ordered AlSe₀.₇₅S₀.₂₅ (space group P3m1, no. 156), substitutional germanium on the aluminum site (site 2 of 4), 1/16 substitution by r2SCAN+D3(BJ) -> lattice parameter a 3.698 angstrom, c 16.21 angstrom, average distance from the impurity site to the 4 nearest atoms 2.497 angstrom, volumetric strain based on volume per atom -0.378 %
Cd₆SSe₅ (space group Cm, no. 8), substitutional chlorine on the selenium site (site 2 of 5), x_Cl = 20% by DFT (r2SCAN) -> lattice parameter a 22.60 angstrom, b-axis lattice constant 4.384 angstrom, c 7.041 angstrom, average distance from the impurity site to the 4 nearest atoms 2.767 angstrom, volumetric strain based on volume per atom 2.634 %
GaAl₂PAs₂ (space group P3m1, no. 156), substitutional silicon on the arsenic site (next to 4 Al), 1/8 substitution by DFT-PBE -> lattice parameter a 3.988 angstrom, c 9.875 angstrom, average distance from the impurity site to the 4 nearest atoms 2.450 angstrom, volumetric strain based on volume per atom 0.049 %
CdZn₃S₃Te (space group P3m1, no. 156), substitutional arsenic on the tellurium site, 1/4 substitution by DFT (r2SCAN) -> lattice parameter a 3.973 angstrom, c 13.29 angstrom, average distance from the impurity site to the 4 nearest atoms 2.395 angstrom, volumetric strain based on volume per atom -2.078 %
MgTaNbO6 (space group P-421m) by DFT-PBEsol -> lattice parameter a 4.726 angstrom, c 9.165 angstrom, density 6.395 g/cc, nearest-neighbor distance averaged over all atoms 1.988 angstrom, minimum interatomic distance 1.964 angstrom
LiNbO3-type LiTaO₃ by DFT-PBE -> lattice parameter a 5.192 angstrom, c 13.92 angstrom; vs experiment: a = 5.148, c = 13.767 Å (single crystal, single-crystal XRD)
CoNiSi₂ (space group Pmc2₁, no. 26) by DFT-PBE -> lattice parameter a 3.138 angstrom, b-axis lattice constant 5.822 angstrom, c 5.239 angstrom, density 6.032 g/cc, nearest-neighbor distance averaged over all atoms 2.278 angstrom, minimum interatomic distance 2.262 angstrom
4H-CdI₂ by PBE+D3(BJ) -> lattice parameter a 4.245 angstrom, c 13.62 angstrom; vs experiment: a = 4.24, c = 13.67 Å (Cd(OH)Cl type (C27))
Ge₂InSbSe₅ (space group P3m1, no. 156) by rev-vdW-DF2 -> lattice parameter a 3.989 angstrom, c 16.28 angstrom
WSSe (space group R3m) by PBE+D3(BJ) -> lattice parameter a 3.218 angstrom, c 18.53 angstrom, density 8.840 g/cc, nearest-neighbor distance averaged over all atoms 2.451 angstrom, mean W–neighbor distance (6 nearest neighbors) 2.471 angstrom
B1 BaO by DFT-PBE -> lattice parameter a 5.593 angstrom, density 5.822 g/cc, nearest-neighbor distance averaged over all atoms 2.796 angstrom, mean Ba–neighbor distance (6 nearest neighbors) 2.796 angstrom; vs experiment: a = 5.523 Å (face-centred cubic), density 5.992 g/cm³ (cubic, single crystal, 298 K)
PtMn (space group P4/mmm), Co substituting for Mn, 1 in 16 by DFT-PBEsol -> lattice parameter a 2.736 angstrom, c 3.691 angstrom, average distance from the impurity site to the 12 nearest atoms 2.681 angstrom, volumetric strain based on volume per atom -0.515 %
SeO₂ (space group Pmc2₁, no. 26), substitutional nitrogen on the oxygen site (site 1 of 3), 1/16 substitution by PBE+D3(BJ) -> lattice parameter a 5.137 angstrom, b-axis lattice constant 4.496 angstrom, c 7.685 angstrom, average distance from the dopant site to its nearest neighbor 1.736 angstrom, volumetric strain based on volume per atom 0.294 %
InNbO₄ (space group P2/c, no. 13), substitutional titanium on the niobium site, 1/4 substitution by DFT (r2SCAN) -> lattice parameter a 4.831 angstrom, b-axis lattice constant 5.797 angstrom, c 5.167 angstrom, average distance from the impurity site to the 6 nearest atoms 1.985 angstrom, volumetric strain based on volume per atom -0.584 %
HfZr3O8 (space group Amm2) by DFT (r2SCAN) -> lattice parameter a 3.594 angstrom, b-axis lattice constant 7.183 angstrom, c 10.43 angstrom
Al2PAs (space group Pmn21) by DFT-PBEsol -> lattice parameter a 3.940 angstrom, b-axis lattice constant 7.881 angstrom, c 5.566 angstrom
ScTeCl, two-dimensional crystal, +1% in-plane biaxial strain by DFT-PBEsol -> lattice parameter a 3.899 angstrom, z_max − z_min of the atomic positions 3.121 angstrom
wurtzite GeC (space group P63mc) by DFT-PBEsol -> lattice parameter a 3.217 angstrom, c 5.295 angstrom, density 5.921 g/cc, nearest-neighbor distance averaged over all atoms 1.973 angstrom, mean Ge–neighbor distance (4 nearest neighbors) 1.975 angstrom
TiSiC₂ (space group R3m, no. 160), substitutional nitrogen on the carbon site (next to 1 Si and 3 Ti), x_N = 6.25% by DFT-PBEsol -> lattice parameter a 3.164 angstrom, c 15.94 angstrom, average distance from the impurity site to the 4 nearest atoms 1.947 angstrom, volumetric strain based on volume per atom -0.573 %
Co9Cu5 (space group P3m1), Fe substituting for Co (site 9 of 9), 3.7% Fe by DFT-PBEsol -> lattice parameter a 2.467 angstrom, c 28.51 angstrom, average distance from the impurity site to the 12 nearest atoms 2.498 angstrom, volumetric strain based on volume per atom 0.086 %
ordered WSe₁.₂₅Te₀.₇₅ (space group Cm, no. 8), substitutional antimony on the selenium site (site 4 of 5), 1/10 substitution by PBE+D3(BJ) -> lattice parameter a 26.92 angstrom, b-axis lattice constant 3.383 angstrom, c 5.832 angstrom, average distance from the impurity site to the 3 nearest atoms 2.728 angstrom, volumetric strain based on volume per atom 0.278 %
GeSi₂N₄ (space group Pm, no. 6), substitutional aluminum on the silicon site (site 4 of 4), 1/8 substitution by DFT-PBE -> lattice parameter a 7.861 angstrom, b-axis lattice constant 2.996 angstrom, c 7.854 angstrom, average distance from the impurity site to the 4 nearest atoms 1.855 angstrom, volumetric strain based on volume per atom 1.772 %
Ti4NbN5 (space group R-3m), O substituting for N (site 2 of 3), 20% O by DFT-PBE -> lattice parameter a 3.017 angstrom, c 37.75 angstrom, average distance from the impurity site to the 6 nearest atoms 2.214 angstrom, volumetric strain based on volume per atom 0.895 %
MnP-type PtGe, substitutional gallium on the germanium site, 1/16 substitution by DFT-PBEsol -> lattice parameter a 5.727 angstrom, b-axis lattice constant 3.696 angstrom, c 6.095 angstrom, average distance from the impurity site to the 6 nearest atoms 2.593 angstrom, volumetric strain based on volume per atom -0.331 %
TiSiN₂O (space group P2₁, no. 4) by DFT (r2SCAN) -> lattice parameter a 5.586 angstrom, b-axis lattice constant 5.020 angstrom, c 5.657 angstrom, conventional unit cell angle β 117.6 deg
Pt₂IrNiSi₄ (space group Pm, no. 6) by DFT-PBEsol -> lattice parameter a 5.380 angstrom, b-axis lattice constant 3.513 angstrom, c 5.896 angstrom, density 11.23 g/cc, nearest-neighbor distance averaged over all atoms 2.367 angstrom, mean Ir–neighbor distance (10 nearest neighbors) 2.594 angstrom
Hg₃Bi₂S₂Cl₈ (space group C2/m, no. 12) by r2SCAN+D3(BJ) -> lattice parameter a 13.03 angstrom, b-axis lattice constant 7.428 angstrom, c 9.296 angstrom, density 5.677 g/cc, nearest-neighbor distance averaged over all atoms 2.586 angstrom, conventional unit cell angle β 117.2 deg; vs experiment: a = 12.938, b = 7.383, c = 9.261 Å (on the paper's own axes); Hg3Bi2S2Cl8 (monoclinic): density 5.744 g/cm³ (calculated from X-ray cell)
CdMgTe2 (space group P3m1) by DFT-PBE -> lattice parameter a 4.647 angstrom, c 7.584 angstrom, density 4.588 g/cc, nearest-neighbor distance averaged over all atoms 2.836 angstrom, minimum interatomic distance 2.825 angstrom
In2GaAl3P3As3 (space group Cm) by DFT (r2SCAN) -> lattice parameter a 7.000 angstrom, b-axis lattice constant 12.13 angstrom, c 6.980 angstrom, density 4.149 g/cc, nearest-neighbor distance averaged over all atoms 2.417 angstrom, conventional unit cell angle β 109.5 deg
α-Ti (space group P6₃/mmc, no. 194) by DFT-PBEsol -> lattice parameter a 2.899 angstrom, c 4.597 angstrom; vs experiment: a = 2.95, c = 4.71 Å (hcp)
ordered Ga₀.₅Al₀.₅Sb (space group P-4m2, no. 115) by DFT-PBEsol -> lattice parameter a 4.348 angstrom, c 12.25 angstrom
CuInPI (space group I2₁2₁2₁, no. 24), substitutional zinc on the copper site, x_Zn = 12.5% by DFT-PBE -> lattice parameter a 5.873 angstrom, b-axis lattice constant 6.129 angstrom, c 12.64 angstrom, average distance from the impurity site to the 2 nearest atoms 2.346 angstrom, volumetric strain based on volume per atom 1.145 %